First-principles data

PBEsol gives Cu2CdSnTe4 [I-42m] (-0.8% uniaxial strain along [001]) (remark: without LO-TO splitting) a highest Γ-point phonon frequency of 185 cm^-1. In experiments on unstrained Cu2CdSnTe4 (I-42m), the highest zone-centre phonon is 196 cm⁻¹ (powder, Raman).
r2SCAN predicts that PbGe [P63mc, no. 186] (remark: without LO-TO splitting) has a highest Γ-point phonon frequency of 190 cm^-1.
r2SCAN predicts that CsNaSeF6 [P312, no. 149] ((0001)-plane biaxial strain: +2%) (remark: without LO-TO splitting) has a highest Γ-point phonon frequency of 523 cm^-1.
PBEsol gives Sc3CuGa5 [P-62m, no. 189] (remark: without LO-TO splitting) a highest Γ-point phonon frequency of 252 cm^-1.